- InAl3SbAs3 in P3m1: DFT-PBEsol minimum optical phonon frequency ω$_{min}$ at the Γ point (imaginary modes negative) 36.37 cm⁻¹
- Sc$_3$Ru$_2$Cd in P4/mmm: SG4 (remark: without LO-TO splitting) highest phonon wavenumber at q = 0 (without LO–TO splitting) 309 cm⁻¹
- NbRuP in F-43m: rSCAN average volume per atom 16.3 Å3/atom
- rock-salt burnt lime: DFT (r2SCAN) ρ 3.348 g/cm³, ⟨d$_{NN}$⟩ 2.405 angstrom, a-axis length 4.809 angstrom, mean bond length at the Ca site for 6-fold coordination 2.405 angstrom; vs expt.: density 3.345 g/cm³ (298 K), a = 4.8 Å (cF8)
- MnInAl in P4$_2$/mmc: hybrid DFT (HSE06) (remark: not the ground state; doubtful) bulk modulus B 50 GPa
- MgZn$_2$O$_3$ in Cc: hybrid DFT (HSE06) calculated bandgap 3.26 eV; vs expt.: MgZn2O3 (alloy, P63mc): band gap 3.99 eV (film, optical transmission)
- HfW in Fd-3m: HISS average volume per atom 18.2 Å3/atom
- ordered Sn$_{0.25}$Si$_{0.25}$Ge$_{0.5}$ in P-4m2: PBEsol on HSE06 bands with spin–orbit coupling (remark: doubtful) μ$_h$ (∥ c, 300 K) 2741 cm² V⁻¹ s⁻¹
- VCo$_2$ in Immm, fixed WCo$_2$ cell: DFT-PBEsol ⟨d$_{NN}$⟩ 2.527 angstrom, mean distance between the vanadium site and the 12 closest atoms 2.564 angstrom
- ZrCdZn$_2$ in F-43m: vdW-DF3-opt1 DOS near E$_F$ (about ±0.2 eV) 0.386 states/eV per atom, average Fermi velocity 4.675 10⁵ m/s
- VWC in P31m: hybrid DFT (HSE06) average volume per atom 11.4 Å3/atom
- BeInAlSe$_3$S in P1: hybrid DFT (HSE06) average electron effective mass 0.22 m0